We ran hybrid DFT (HSE06) on BeZnSi₂P₄ in I4̄, no. 82 and found that its volume is 17.7 Å³ per atom.

We ran HISS on the Li-Pd-Cu compound LiPd₂Cu₉ in P3̄m1, no. 164 and found that its volume is 12.7 Å³ per atom.

When the Cu-In compound CuIn₂ in Fm3̄m, no. 225 is calculated with DFT (r2SCAN), the volume is 20.8 Å³ per atom.

When HfTiWC2 in R3m is calculated with N12, the volume is 12.1 Å³ per atom.

When Zn₂SiO₄ in I4̄2d, no. 122 is calculated with hybrid DFT (HSE06), the volume is 11.4 Å³ per atom. As measured, Zn2SiO4 (R-3) has a volume of 12.42 Å³/atom (diffraction).

We ran DFT (r2SCAN) on the aluminum tungsten oxide Al₂WO₆ in P3̄1m, no. 162 (at a pressure of 5 GPa) and found that its volume is 9.1 Å³ per atom.

We ran MACE-MPA-0 (machine-learned potential) on the Y-Hf-Zn compound Y₂HfZn₃ in C2/m, no. 12 and found that its volume is 20.9 Å³ per atom.

We ran PET-MAD-S 1.6 (machine-learned potential) on alpha-GeTe ((0001) in-plane biaxial strain of +1%) and found that its volume is 28.0 Å³ per atom. Experimentally, unstrained GeTe (Fm-3m) has a volume of 26.81 Å³/atom (diffraction).

When the Sc-Pt-Ag compound ScPtAg₂ in P4/mmm, no. 123 (at a pressure of 10 GPa) is calculated with DFT (PBEsol), the volume is 15.9 Å³ per atom.

We ran non-SCC DFTB (tight binding) on beta-cristobalite SiO₂ in I4̄2d, no. 122 (uniaxial strain ∥ [110]: +1%) and found that its volume is 14.2 Å³ per atom. As measured, unstrained SiO2 (P3221) has a volume of 12.56 Å³/atom (298 K, diffraction).

We ran DFT (r2SCAN) on Nb2BC in Amm2 and found that its volume is 10.9 Å³ per atom.

When the niobium carbide NbC in Amm2, no. 38 is calculated with OFR2, the volume is 11.5 Å³ per atom. In experiments on NbC (Fm-3m), the volume is 11.16 Å³/atom (diffraction).

When C49 TiSi2 in Cmcm (+2% biaxial strain in the (100) plane) is calculated with DFT (r2SCAN), the volume is 14.6 Å³ per atom. Experiment gives unstrained TiSi2 (Fddd) a volume of 14.14 Å³/atom (diffraction).

We ran r²SCAN+SOC on Ti3Ir2CuGa2Al in Amm2 and found that its volume is 14.7 Å³ per atom.

When Pd2Cu in P63/mmc is calculated with r²SCAN-L, the volume is 14.3 Å³ per atom.

When ZnAl2SnBi4 in I-42m is calculated with r²SCAN+SOC, the volume is 33.7 Å³ per atom.

When Mg₄BiSbN₆ in Cm, no. 8 is calculated with DFT (r2SCAN), the volume is 14.0 Å³ per atom.

When SeO3 in P21/c is calculated with HSE06+D3(BJ), the volume is 14.7 Å³ per atom. When SeO3 (P-421c) is measured, the volume is 15.32 Å³/atom (diffraction).

When SrWO4 in Cmc21 is calculated with PET-MAD-S 1.6 (machine-learned potential), the volume is 13.4 Å³ per atom.

We ran optB88-vdW on Cd2Sn2As2PSb in C2 and found that its volume is 30.0 Å³ per atom.

We ran DFT (r2SCAN) on InGa₄N₂As₃ in R3m, no. 160 (at a pressure of 3 GPa) and found that its volume is 18.3 Å³ per atom.

We ran r²SCAN+D3(BJ)-ATM+SOC on Ti₂GeSi₃ in P4/nmm, no. 129 and found that its volume is 14.4 Å³ per atom.

When Zr₃S₂Se₄ in R3, no. 146 (at a pressure of 1.5 GPa) is calculated with SevenNet-l3i5+D3(BJ) (machine-learned potential), the volume is 23.0 Å³ per atom.

When the Ca-La-Ga compound CaLaGa₄ in Imm2, no. 44 is calculated with PET-OMat-S (machine-learned potential) (remark: doubtful: it relaxed to a cell whose proportions differ from the given one's by over 8%), the volume is 22.5 Å³ per atom.

We ran DFT (r2SCAN) on Cu3Sn in P63/mmc (+1.5% biaxial strain in the (11-20) plane) and found that its volume is 14.2 Å³ per atom. In the lab, unstrained Cu3Sn (Cmcm) shows a volume of 14.29 Å³/atom (293 K, diffraction).

When the Pd-Cu-Zn compound PdCuZn₂ in Fm3̄m, no. 225 is calculated with DFT (r2SCAN), the volume is 13.3 Å³ per atom.

We ran MACE-MPA-0 (machine-learned potential) on the Mg-Cu-Zn compound MgCuZn₂ in Cmmm, no. 65 and found that its volume is 15.0 Å³ per atom.

When the Nb-W-Mo compound Nb₃WMo₄ in P4/mmm, no. 123 is calculated with r²SCAN+rVV10, the volume is 16.3 Å³ per atom.

When GeSi₃ in P3m1, no. 156 is calculated with PET-OMAD-S (machine-learned potential), the volume is 20.6 Å³ per atom.

When the calcium magnesium oxide Ca₂MgO₃ in P3̄m1, no. 164 is calculated with hybrid DFT (HSE06), the volume is 12.3 Å³ per atom.

When InGeCrF₆ in P3, no. 143 (uniaxial strain ∥ [112̄0]: +0.75%) is calculated with r²SCAN+rVV10, the volume is 15.9 Å³ per atom.

We ran SevenNet-0 (machine-learned potential) on the Rh-Ni-Ag compound RhNiAg₄ in Pmmm, no. 47 and found that its volume is 16.1 Å³ per atom.